With PBE, we obtain for Ho3Au4 (R-3, no. 148) a formation energy per atom of -0.89 eV atom⁻¹.
With r2SCAN+U+rVV10, we obtain for VBr2 (P-3m1, no. 164) a formation energy per atom of -1.21 eV atom⁻¹. Measurements on it find a formation enthalpy of -83 kcal/mol (CdI2 type, 298 K).
With PBE, we obtain for Ni2SiP (P2_12_12_1, no. 19) a formation energy per atom of -0.41 eV atom⁻¹.
With r2SCAN, we obtain for molysite (FeCl3) (R-3, no. 148) a formation energy per atom of -1.09 eV atom⁻¹. When it is measured, the formation enthalpy is -399.4 kJ/mol (298.15 K, quoted from published thermochemical data).